Computed values

Ti$_3$Ag$_2$Al (P4/mmm) | DFT-PBEsol | single-crystal elastic constant C33 185.6 GPa | single-crystal elastic constant C44 87.45 GPa | Poisson's ratio (Voigt–Reuss–Hill average) 0.323 | polycrystalline longitudinal elastic wave velocity v$_l$ 5.400 km s⁻¹ | polycrystalline transverse sound velocity 2.761 km s⁻¹ | θ$_D$ from the mean sound velocity 364.7 K
Fe$_2$Co$_2$In (R-3m) | DFT-r2SCAN | DOS near E$_F$ (about ±0.2 eV) 0.546 states/eV per atom | DOS spin polarization near E$_F$ -47.35 % | shear modulus (VRH average) 72.69 GPa | Hill-averaged Young's modulus 188.1 GPa | single-crystal elastic constant C11 280.6 GPa | single-crystal elastic constant C12 98.32 GPa
Ga$_2$CS (P-4m2) | DFT-r2SCAN | m$_e$* 0.27 m0
silicon carbide (P-4m2), +0.5% biaxial strain in the (001) plane | MEAM (force field) | energy difference ΔE with respect to the unstrained lattice 0.815 meV/atom | mean in-plane normal stress in the tension-positive convention 2.492 GPa
Li$_2$CrBr$_4$ (C2/m), +0.8% biaxial strain in the (010) plane | DFT-r2SCAN | m$_e$* 1.67 m0
manganese ditelluride (Pnnm) | DFT-PBEsol | cell volume per atom 21 A^3/atom [expt.: MnTe2 (Pa-3): volume = 27.89 Å³/atom (diffraction)]
6R-tantalum diselenide (R3m), +1% biaxial strain in the (0001) plane | HSE06+D3(BJ) | calculated band gap E$_g$ 0.0 eV [expt.: unstrained TaSe2 (phase not stated): band gap = 0 eV (a metal, no gap)]
Ti4C3O (Cmmm) | MGGAC | calculated band gap E$_g$ 0.0 eV
Ru7Al (I4/mmm) | SevenNet-l3i5 (machine-learned potential) | cell volume per atom 14 A^3/atom
Hf$_4$MgC$_2$As (P-6m2), +1.6% uniaxial strain along [0001], other dimensions held | DFT-r2SCAN | mean nearest-neighbour (NN) spacing 2.477 Å | minimum first-shell coordination distance d$_{min}$ of Mg 3.343 Å | longest Mg–X distance (X = first-shell neighbor) 3.344 Å
ZrRuSi (P4/nmm) | PBEsol+DMFT | largest persistent d-electron local moment in the paramagnet 0.000 Bohr magnetons | maximum instantaneous local moment of a d shell 1.455 Bohr magnetons | quasi-particle mass in units of the bare band mass 1.053
W2Mo2P5As3 (Cm), at 6 GPa | DFT-PBEsol | DOS near E$_F$ (about ±0.4 eV) 0.207 states/eV per atom
Pb2MgCdSn2Se6 (C2) | DFT-HSE06 | calculated min. direct gap 0.926 eV
Ba2SrCaP2O (Cmme) | DFT-PBEsol | m$_e$* 0.17 m0
InAl3BAs5 (R3m), +1.5% shear strain between [11-20] and [1-100] | DFT-r2SCAN | mean nearest-neighbour (NN) spacing 2.364 Å | minimum first-shell coordination distance d$_{min}$ of As 2.079 Å | longest As–X distance (X = first-shell neighbor) 2.617 Å
TiTaV$_2$O$_6$ (R3) | DFT-PBEsol (remark: doubtful) | formation energy per atom -2.5 eV/atom
C7H9NO2S (P1), +1.5% biaxial strain in the (100) plane | rVV10 (remark: doubtful: the cell isn't fully relaxed) | m$_e$* 2.41 m0
ZrMnPt$_2$ (Pmmm), -1% biaxial strain in the (001) plane | DFT-PBEsol (remark: not the ground state) | cell volume per atom 15 A^3/atom
In$_6$GaAs$_7$ (R3) | DFT-HSE06 | calculated band gap E$_g$ 0.5 eV
NaGaTe2 (P-4m2, No. 115), biaxial ε_∥ = -1%, (001) plane | PBE0 | calculated min. direct gap 1.898 eV | median energy of optical excitations 6.003 eV
chalcopyrite silver aluminum selenide (I-42d) | MACE-MPA-0 (machine-learned potential) | shear modulus (VRH average) 15.60 GPa | Hill-averaged Young's modulus 42.44 GPa | single-crystal elastic constant C11 70.00 GPa | single-crystal elastic constant C12 46.37 GPa | single-crystal elastic constant C13 43.11 GPa | single-crystal elastic constant C33 56.16 GPa
PtAg$_3$ (Pm-3m) | DFT-PBEsol (remark: doubtful: the k-mesh, or the interpolation on it, may be too coarse) | DOS near E$_F$ (about ±0.2 eV) 0.296 states/eV per atom | mean Fermi speed 8.203 10⁵ m/s
PbGe5Se8 (C2/m) | r²SCAN+rVV10 | cell volume per atom 23 A^3/atom
Pb2SnHgS4 (P2/m) | MS2 (remark: doubtful: it includes the strain energy of another functional's geometry) | formation energy per atom -0.3 eV/atom